DFT results

GLLB-SC predicts that Cd2HgS2Se (P3m1, no. 156) has a mean electron effective mass of 0.07 electron masses. PBEsol gives delta-TiCu ([100] axis strained uniaxially by +3.6%) a lattice constant c of 3.794 Å, a density of 6.748 g/cm³, a mean distance to the nearest neighbour of 2.595 Å, a shortest distance from Ti to its first shell of neighbours of 2.595 Å, a longest distance from Ti to its first shell of neighbours of 2.785 Å and a mean transverse strain of -1.632 %. Experimentally, unstrained TiCu (amorphous) has a density of 6.25 g/cm³. Experimentally, unstrained TiCu (P4/mmm) has a = 3.14, c = 2.856 Å (diffraction). PBE gives Ni2Al3Ge (Fd-3m) a net magnetic moment of 0.00 μB per atom. r²SCAN+rVV10 predicts that Fe2H3P3O9 (P63/m, no. 176) (remark: not the ground state) has a net magnetic moment of 0.59 μB per atom. PBE gives GeSi7C8 (P3m1, no. 156) a hole mass (harmonic mean over directions) of 0.623 m_e. r²SCAN gives ZrSiC2 (P3m1) (remark: doubtful) a mean electron effective mass of 0.26 electron masses. PBE+U gives Na2Fe2C2O7 (P-31c, no. 163) a largest spin moment on one atom of 3.660 μB. PBE gives iron iridium nickel germanide (FeIr3Ni3Ge) (P4mm, no. 99) (remark: not the ground state) a net magnetic moment of 0.46 μB per atom. WC gives NaAuCl2 (P4/mmm) (on the lattice of NaAgCl2) (remark: doubtful) a density of states within about 0.2 eV of the Fermi level of 0.133 states/eV per atom. PET-OMAD-S (machine-learned potential) gives NbAs (niobium arsenide) (I41md, no. 109) (biaxially strained by -2% in the (001) plane) a volume of 16.9 Å³ per atom. Experimentally, unstrained NbAs (I41md) has a volume of 17.39 Å³/atom (diffraction). LDA+SOC gives AlRu intermetallic (Pm-3m, no. 221) (fixed AlNi cell) a density of states within about 0.2 eV of the Fermi level of 0.649 states/eV per atom and a mean Fermi velocity of 6.437 10⁵ m/s. r²SCAN predicts that Mg3Se2Te (P63mc) has a volume of 28.6 Å³ per atom. PBEsol gives rutile TiO2 (P42/mnm) (+3.6% biaxial strain in the (001) plane) a strain normal to the (001) plane of -1.953 %. PBE gives palladium nickel silicide (PdNi3Si2) (P-3m1, no. 164) (pressurized to 4.5 GPa) a lattice constant a of 3.930 Å, a lattice constant c of 5.232 Å, a density of 8.036 g/cm³, a mean distance to the nearest neighbour of 2.376 Å, a shortest distance from Si to its first shell of neighbours of 2.269 Å and a longest distance from Si to its first shell of neighbours of 2.821 Å. r²SCAN+rVV10 predicts that NiPS3 (nickel phosphorus trisulfide) (C2/m, no. 12) has a largest spin moment on one atom of 1.417 μB. As measured, it has an ordered moment of 1.05 μB (monoclinic layered honeycomb, for Ni, quoted from earlier experiment). PBEsol predicts that Mn2PF (R-3m, no. 166) (remark: not the ground state) has a formation energy of -0.57 eV per atom.